Simulation summary

GGA-PBE run on C2 Te1 Zn5 (No. 189), under biaxial strain of -3% in the (0001) plane finished: lowest optical phonon at the zone centre (negative if imaginary) = 45.42 cm⁻¹
GGA-PBEsol run on silicon dioxide (SiO2) (No. 181), +0.75% [1-100] uniaxial strain finished: volume = 13.9 Å³/atom; vs experimental value: unstrained SiO2 (P6222): volume = 13.23 Å³/atom (diffraction)
rSCAN run on Cr2 N5 W3 (No. 187) (remark: doubtful) finished: net moment = 0.33 μB/atom
GFN1-xTB (tight binding) run on As1 Ga3 P2 (No. 156), fixed In3P2As cell finished: bulk modulus = 28 GPa
PBE+D3(BJ) run on ordered AlSe0.5S0.5 (No. 187) finished: lattice constant a = 3.636 Å, lattice constant c = 16.03 Å, density = 2.986 g/cm³, mean distance to the nearest neighbour = 2.382 Å, shortest distance from Al to its first shell of neighbours = 2.337 Å, longest distance from Al to its first shell of neighbours = 2.570 Å
GGA-PBEsol run on Al3 As1 P2 (No. 156) finished: density = 2.836 g/cm³, mean distance to the nearest neighbour = 2.382 Å, lattice constant a = 3.917 Å, lattice constant c = 9.597 Å, mean distance from the Al site to its 4 nearest neighbours = 2.399 Å
r2SCAN meta-GGA run on hafnium orthosilicate (HfSiO4) (No. 119) finished: computed smallest direct gap = 4.599 eV
PBE+D3(BJ) run on B1 In1 N1 P1 (No. 156) finished: volume = 14.0 Å³/atom